First-principles data

tetragonal Pb2Te3Zn (No. 119) / DFT (PBEsol) / volume 38.8 Å³ per atom
tetragonal HfN2V (No. 123) / DFT (PBEsol) / bulk modulus 274 GPa
CrMoO6, two-dimensional crystal / hybrid DFT (HSE06) / computed band gap 2.47 eV
MnCl2 (C2/m), -3% biaxial strain in the (001) plane / rev-vdW-DF2 / largest spin moment on one atom 4.377 μB / energy relative to the unstrained cell 10.64 meV/atom / mean in-plane stress, positive in tension -2.448 GPa
tetragonal BaMnSb2 (No. 139), +1% biaxial strain in the (001) plane / DFT (PBEsol) / largest spin moment on one atom 3.641 μB / energy relative to the unstrained cell 1.418 meV/atom / mean in-plane stress, positive in tension 0.796 GPa [experiment: BaMnSb2 (I4/mmm): ordered moment = 3.95 μB (for Mn, at 4 K, by neutron diffraction, on a single crystal)]
Li4TiO4 (Cmcm) / GLLB-SC / computed band gap 7.25 eV
rock-salt SnSb (Fm-3m), -1% uniaxial strain along [001] / WC / density of states within about 0.2 eV of the Fermi level 0.462 states/eV per atom / mean Fermi velocity 13.30 10⁵ m/s
tetragonal hafnium zirconate (HfZrO4) (No. 115), +3% uniaxial strain along [110] / WC / computed smallest direct gap 4.030 eV
Mn2PdAg3O6 (C2/m) / PBE+U / net moment 0.00 μB per atom
hexagonal FMoSb (No. 187) / rVV10 / density of states within about 0.2 eV of the Fermi level 0.784 states/eV per atom / spin polarisation near the Fermi level 45.13 % / largest spin moment on one atom 1.758 μB
orthorhombic Hf2Si4VW (No. 47) / DFT (PBE) / density 9.352 g/cm³ / mean distance to the nearest neighbour 2.571 Å / lattice constant a 3.647 Å / lattice constant b 4.572 Å / lattice constant c 7.497 Å / mean distance from the W site to its 12 nearest neighbours 2.777 Å
tetragonal InN4Sc2Y (No. 139), +2.25% uniaxial strain along [100] / PET-MAD-S 1.6 (machine-learned potential) / energy relative to the unstrained cell 5.093 meV/atom / uniaxial stress, positive in tension 5.575 GPa
tetragonal GeSi2Sn (No. 115) / GFN1-xTB (tight binding) (remark: without LO-TO splitting) / top optical phonon 351 cm⁻¹
B4N3As (P-6m2), on the lattice of B4N3P / r2SCAN+D3(BJ) / computed band gap 0.20 eV
ThCr2Si2-type As2BaRh2, -1% uniaxial strain along [100] / DFT (PBEsol) / density of states within about 0.2 eV of the Fermi level 0.635 states/eV per atom / energy relative to the unstrained cell 0.769 meV/atom / uniaxial stress, positive in tension -1.141 GPa
PrCoAl4 (Pmma) / DFT (PBE) / lattice constant a 7.702 Å / lattice constant b 4.039 Å / lattice constant c 6.923 Å